At the r²SCAN level, tetragonal Y3Pd2Zn (P4/mmm) shows a mean atomic volume of 21.8 Å³ per atom.
According to LDA, ScAlN2 (P-4m2) has a mean atomic volume of 12.0 Å³ per atom.
According to GGA-PBEsol, monoclinic Be2Ge2P3Sb (C2) has a mean atomic volume of 18.9 Å³ per atom.
According to HSE, monoclinic HgAlTlSnBr4 (Cm) has a mean atomic volume of 34.4 Å³ per atom.
According to OFR2, TiPdNiIn (F-43m) has a mean atomic volume of 15.1 Å³ per atom.
According to PET-OMAD-S+D3(BJ) (machine-learned potential), orthorhombic BaZnO2 (Cmcm) ((010)-plane biaxial strain: +2%) has a mean atomic volume of 15.2 Å³ per atom. Experiment gives unstrained BaZnO2 (P3121) a volume of 16.84 Å³/atom (diffraction).
At the AM05 level, tetragonal YZnIn2 (P4/mmm) shows a mean atomic volume of 21.7 Å³ per atom.
At the PET-MAD-S 1.6+D3(BJ) (machine-learned potential) level, AuInTe2 (I-42m) shows a mean atomic volume of 32.7 Å³ per atom.